Task: estimate the vdW-DF3-opt2 result for orthorhombic heptachromium tricarbide.
Answer: formation energy from the elements -0.16 eV/atom
When it is measured, the formation enthalpy is -149.2 kJ/mol (298 K, adiabatic oxygen combustion calorimetry).

Q: What does vdW-DF3-opt2 give for B2 RuZr?
A: The V/N is 17.1 A^3/atom.
In experiments on it, the volume is 17.21 Å³/atom (diffraction).

Q: What does r2SCAN meta-GGA give for V5Ge3 in I4/mcm?
A: The local spin moment on V is 1.05 μ_B.

Task: estimate the DFT (PBE) result for SnNb2O6 in C2/c.
Answer: formation energy from the elements -2.37 eV/atom

Q: What does HSE06+D3 give for double perovskite tricalcium tungstate?
A: The theoretical direct gap E_g^dir is 5.01 eV.

Q: What does r²SCAN+D3 give for K2Mo2O7 in P-1?
A: The ε_s is 10.5.
In the lab, K2Mo2O7 (P-1) shows a static permittivity of 9.8 (ceramic, microwave, cold sintered, 94.1% dense).

Task: estimate the vdW-DF2 result for orthorhombic antimony trisulfide (remark: without LO-TO splitting).
Answer: highest Γ-point phonon frequency 304 1/cm

Task: estimate the r²SCAN+D3 result for orthorhombic cadmium antimonide in Pbca, #61.
Answer: ε_s 28.9
In the lab, it shows a static permittivity of 16.4.

Task: estimate the G0W0@r²SCAN result for rutile magnesium fluoride (r2SCAN-optimized structure).
Answer: theoretical band gap E_g 12.57 eV
In experiments on it, the band gap is 12.0 eV.

Task: estimate the CAM-B3LYP result for orthorhombic BaBr2 in Pnma (on the r2SCAN+rVV10 structure).
Answer: theoretical band gap E_g 8.30 eV

Q: What does HSE06+D3 give for monoclinic SrLiBO3 in P21/c, #14?
A: The V/N is 11.2 A^3/atom.
Experiment gives it a volume of 11.64 Å³/atom (diffraction).

Task: estimate the vdW-DF2 result for tetragonal barium copper sulfur fluoride in P4/nmm, #129.
Answer: length of lattice vector a 4.255 Å and c-axis length 9.257 Å
In experiments on BaCuSF (P4/nmm), a = 4.123, c = 9.033 Å.